First-principles data

Compound & Space group & Case & Method & Remark & Result & measured \\
\hline
interface of In$_x$Ga$_{1-x}$As (x = 0.3125) with In$_x$Ga$_{1-x}$As (x = 0.125) on InP(001) & - & - & HSE06 with spin–orbit coupling & - & electron barrier from the first layer into the second 0.0952 eV; hole barrier from the first layer into the second -0.0679 eV; calculated first layer's gap 0.589 eV; calculated second layer's gap 0.616 eV & - \\
Ge/Si0.3125Ge0.6875 on Ge(001) & - & - & HSE06 with spin–orbit coupling & - & electron barrier from the first layer into the second -0.151 eV; hole barrier from the first layer into the second 0.189 eV; calculated first layer's gap 0.716 eV; calculated second layer's gap 0.753 eV & - \\
barium niobium oxide BaNb$_4$O$_{11}$ & P6$_3$22 & - & r2SCAN meta-GGA & - & strain at the best match to 4H-SiC(0001) that keeps its symmetry 2.8 %; smallest cell that fits 4H-SiC(0001) within 2% 107 Å²; strain at the best simple match to 4H-SiC(0001) that keeps its symmetry 2.8 %; strain at the best simple match to 4H-SiC(0001) 2.8 % & - \\
monoclinic HfS$_3$(001)/cubic RbH(110) heterojunction & - & - & r²SCAN+rVV10 with HSE06 band edges & - & valence offset (film less substrate) -1.39 eV; conduction offset (film less substrate) -3.35 eV & - \\
R-3c LaCuO3(11-20) on Fm-3m ScS(100), fit 2 & - & - & r²SCAN+rVV10 & - & work of separation 4.86 J/m²; shortest distance across 1.85 Å; contact potential 3.30 eV & - \\
hexagonal BeO(0001)A grown on antifluorite Li$_2$O(111) & - & - & r²SCAN+rVV10 & - & work of separation 1.45 J/m²; shortest distance across 1.71 Å; interface dipole 1.74 eV & - \\
Cd(0001) deposited on LaScO$_3$(100) & - & - & r²SCAN+rVV10 & - & spacing 2.54 Å & - \\
Pd$_3$Hf/a-ZrO$_2$ interface & - & - & r²SCAN with HSE06 band edges & a learned potential made the glass; doubtful & hole barrier 3.63 eV & - \\
cubic MgAu(100) grown on cubic HfN(100) & - & - & r²SCAN+rVV10 & - & work of separation 2.14 J/m²; shortest distance across 2.70 Å; contact potential 2.60 eV & - \\
hexagonal Ti(0001) on an orthorhombic PbO(100) substrate & - & - & r²SCAN+rVV10 with HSE06 band edges & this method failed a lab check: a barrier's change between two metals on one substrate & electron barrier 0.440 eV; hole barrier 2.46 eV & - \\
trigonal PtSe$_2$(0001) grown on hexagonal AlN(0001)B, fit 3 & - & - & r²SCAN+rVV10 & this method failed a lab check: work of separation & work of separation 0.904 J/m² & - \\
P63/mmc Ti(10-10) on P2/c MgWO4(010) & - & - & r²SCAN+rVV10 & this method failed a lab check: work of separation & work of separation 2.73 J/m² & - \\
Fm-3m BaF2(110) on Fm-3m SnF3(110) & - & - & r²SCAN+rVV10 & - & work of separation 0.291 J/m²; shortest distance across 2.72 Å; interface dipole -0.538 eV & - \\
C2/c ZnSiO3(110) on F-43m SiC(110) & - & - & r²SCAN+rVV10 & - & work of separation 2.35 J/m²; shortest distance across 1.63 Å; interface dipole 0.464 eV & - \\
rock-salt NaI(100)/tetragonal NaMgAs(001) heterojunction & - & - & r²SCAN+rVV10 with HSE06 band edges & - & valence offset (film less substrate) -1.67 eV; conduction offset (film less substrate) 1.04 eV & - \\
iron cobalt boride Fe$_8$Co$_7$B$_2$ & P4/mbm & - & r2SCAN meta-GGA & - & formation energy -0.11 eV/atom & - \\
cubic Ir(100) grown on cubic ZnS(100), fit 2 & - & - & r²SCAN+rVV10 & - & shortest distance across 2.33 Å; interface dipole -0.890 eV & - \\
hexagonal MoS$_2$(0001)/cubic ZrO$_2$(111) heterojunction & - & - & r²SCAN+rVV10 with HSE06 band edges & - & valence offset (film less substrate) 2.23 eV; conduction offset (film less substrate) -1.32 eV & - \\
orthorhombic MoO$_3$(100) grown on tetragonal BaAl$_2$Te$_4$(100) & - & - & r²SCAN+rVV10 & - & work of separation 0.156 J/m²; shortest distance across 2.98 Å; interface dipole 0.636 eV & - \\
vanadium tungsten carbide V$_2$WC$_2$ & P6$_3$mc & partner: Ru(0001) & r²SCAN+rVV10 & - & work of adhesion to Ru(0001) by r2SCAN+rVV10 5.71 J/m² & - \\
P42/mnm IrO2(110) on P42/mnm ZnF2(100), fit 2 & - & - & r²SCAN+rVV10 & - & shortest distance across 1.85 Å; interface dipole 0.435 eV & - \\
P63/mmc Ti3Al(20-21) on Fm-3m NaBr(110), fit 3 & - & - & r²SCAN+rVV10 with HSE06 band edges & this method failed a lab check: a barrier's change between two metals on one substrate & electron barrier 0.638 eV; hole barrier 4.70 eV & - \\
tetragonal PdHg(101) on a rhombohedral InF$_3$(01-12) substrate, fit 3 & - & - & r²SCAN+rVV10 with HSE06 band edges & this method failed a lab check: a barrier's change between two metals on one substrate & electron barrier 1.26 eV; hole barrier 5.18 eV & - \\
thallium sulfide TlS & Fm-3m & (3 3 1) surface & r2SCAN meta-GGA & - & surface energy 0.17 J/m2 & - \\
Pnma Co2Si(101) on F-43m CuI(111)A, fit 2 & - & - & r²SCAN+rVV10 & this method failed a lab check: work of separation & work of separation 1.49 J/m² & - \\
P2/c ScNbO4(110) on F-43m CdS(110) & - & - & r²SCAN+rVV10 with HSE06 band edges & - & valence offset (film less substrate) -1.71 eV; conduction offset (film less substrate) 1.31 eV & - \\
Sr3Ta4O12 & Im-3 & - & r2SCAN meta-GGA & - & strain at the best simple match to SrTiO3(111) that keeps its symmetry 2.2 % & - \\
lutetium yttrium oxide LuYO$_3$ & P6$_3$/mmc & - & r2SCAN meta-GGA & - & magnetic moment 0.00 μB/atom & - \\
rhombohedral AlF$_3$(01-12)/β-TeO$_3$(01-12) heterojunction & - & - & r²SCAN+rVV10 with HSE06 band edges & - & valence offset (film less substrate) -1.59 eV; conduction offset (film less substrate) 6.01 eV & - \\
Fm-3m LiCl(100) on P42/nmc HfO2(100), fit 3 & - & - & r²SCAN+rVV10 with HSE06 band edges & - & valence offset (film less substrate) 0.299 eV; conduction offset (film less substrate) 1.89 eV & - \\
indium gallium nitride In$_4$GaN$_5$ & P2$_1$ & - & HSE06 hybrid DFT & - & calculated least direct gap 1.05 eV; calculated band gap with spin-orbit coupling 1.05 eV & Ga0.2In0.8N (alloy, P63mc): band gap 0.98 eV (film, 10 K, photoluminescence) \\
cubic SrF$_2$(111) grown on orthorhombic SrGd$_2$O$_4$(100), fit 3 & - & - & r²SCAN+rVV10 & - & work of separation 0.450 J/m²; shortest distance across 2.34 Å; interface dipole 0.610 eV & - \\